HSE06 hybrid DFT predicts that SrCrO2 in P4/mmm, tetragonal has a magnetic moment per atom of 0.00 μ_B/atom.

PBE+U gives Fe2VO5 in C2/c, monoclinic a max. atomic moment of 3.88 μB, a spontaneous magnetization of 0.00 T and a ferromagnetic stabilization energy relative to the lowest competing magnetic order of -86 meV per magnetic atom.

r²SCAN+rVV10 predicts that Mn2PtS3Cl2 in P-3m1 has a calculated energy gap of 1.85 eV.

HSE06 hybrid DFT gives NaCu2SbS4 in I-42m, tetragonal a calculated minimum vertical gap between the valence and conduction bands of 1.63 eV, a mass density of 3.77 g/cm^3 and an energy relative to the most stable decomposition products of 14 meV atom⁻¹.

DFT (PBEsol) predicts that chalcopyrite AgInTe2 (compare: elements) has a volume calculated with the PBEsol functional of 32.99 A^3/atom and a formation energy calculated with the PBEsol functional of -0.221 eV/atom. Experimentally, AgInTe2 (I-42d) has a volume of 33.02 Å³/atom (diffraction) and a formation enthalpy of -115 kJ/mol (at 298 K, by electromotive force measurements).

r²SCAN+rVV10 gives K2NiBr2Cl2 in I4/mmm, tetragonal a formation enthalpy of -1.62 eV/atom.

r²SCAN+rVV10 predicts that Na4Ba3S5 in R-3m, rhombohedral has a mass density of 3.33 g/cm^3 and a cohesive energy (E_coh) of 4.07 eV/atom.

DFT (PBE) predicts that Nb2BS in P63/mmc, hexagonal has a magnetic moment per atom of 0.00 μ_B/atom.